DFT results

We ran r²SCANh on K3Bi2(BO3)3 [P21/c] and found that its net magnetization is 0.0 μB per atom.

When AgCuGeSe3 [Cc] is calculated with HSE06, the net magnetization is 0.0 μB per atom.

We ran full matrix elements in PBEsol, on HSE06's bands on LiScO2 [I41/amd] and found that its electron mobility calculated with full electron–phonon matrix elements is 67 cm2/V·s.

As measured, SiC (phase not stated) has a mean surface energy of 2.8 J/m² (ceramic). When a (11-23) slab of 27R-SiC is calculated with r2SCAN (remark: may be polar), the surface formation energy is 3.3 J/m^2.

We ran DD-RSH-CAM on Ca3VN3 [Cmcm] and found that its computed Eg is 2.3 eV.

We ran r2SCAN on YAuIn2 [Cmcm] and found that its net magnetization is 0.0 μB per atom.

When AgCuZnSiTe4 [I-4] is calculated with ensemble Monte Carlo (on r²SCAN's valleys corrected by HSE06), the relative decrease in electron velocity between the peak-velocity field and twice that field is 12 %, the maximum of the electron velocity–field curve is 0.80 10⁷ cm/s, the field required for 90% of maximum electron velocity is 9.2 kV/cm, the electron mobility parallel to the electric field (Monte Carlo) is 1200 cm2/V·s, the average energy per electron in an electric field of 20 kV/cm is 0.149 eV and the electron v_avg from x = 0 to 50 nm under an applied field of 20 kV/cm is 1.04 10⁷ cm/s.

When TiCu3Al2 [P63/mmc] is calculated with r2SCAN, the electrical resistivity due to phonon scattering at 300 K in the direction of highest conductivity, calculated with r²SCAN is 29.03 μΩ·cm.

As measured, InP (P63mc) has a band gap of 1.42 eV (nanostructure, 300 K, photoluminescence). When wurtzite InP is calculated with HSE06, the computed direct gap Eg^dir is 1.48 eV.

We ran r²SCAN+U on Mn3(SeO3)4 [P21/c] (temperature: 300) (remark: without scattering by spins) and found that its maximum directional κL at 300 K from the r2SCAN+U phonon Boltzmann transport equation is 2.58 W/m·K, its κl,avg (300 K, isotopically pure, BTE, r²SCAN+U) is 2.05 W/m·K, its a-axis lattice thermal conductivity κ_lat at 300 K (r2SCAN+U, phonon BTE) is 1.75 W/m·K, its r2SCAN+U phonon thermal conductivity in the b direction at 300 K from the Boltzmann transport equation is 1.97 W/m·K and its phonon thermal conductivity in the c direction at 300 K from the BTE with r2SCAN+U force constants is 2.57 W/m·K.

In the lab, CdS (phase not stated) shows an ionisation energy of 6.7 eV (single crystal, (110) face, 1x1 surface). When a (110) slab of zinc-blende CdS is calculated with r2SCAN, the valence band maximum below the vacuum level is 6.3 eV.

When LiNi4O5 [I4/m] is calculated with r²SCAN, for the best-conducting or the mean polarisation, the first plasmon energy Ep (best-conducting or mean polarisation) is 1.77 eV.

When Al2AsP [R3m] is calculated with AMSET without the carriers' screening of phonons (r²SCAN's bands fitted to HSE06's, with spin-orbit coupling), the μe (AMSET, 600 K) is 120 cm2/V·s, the AMSET power factor at 600 K and optimal electron doping is 24.5 μW/(cm K²), the Seebeck coefficient calculated with AMSET at 600 K and an electron concentration of 10¹⁹ cm⁻³ is -341 μV K⁻¹, the maximum figure of merit zT under electron doping at 600 K using an assumed lattice thermal conductivity is 0.89, the AMSET electron mobility along the second-best axis at 600 K is 121 cm2/V·s and the electron POP scattering rate at 600 K (undoped crystal) is 39.0 per ps.

We ran r²SCAN's bands fitted to HSE06's (with spin-orbit coupling) on CuCd2GaTe4 [I-42m] and found that its bandgap of the input band structure (HSE06 with SOC) is 1.09 eV.

We ran r2SCAN on Fe5Ir [Cmmm] and found that its mean atomic volume is 12 Å³/atom.

We ran linear response in r²SCAN on PmAl3 [P63/mmc] and found that its λ is 0.29.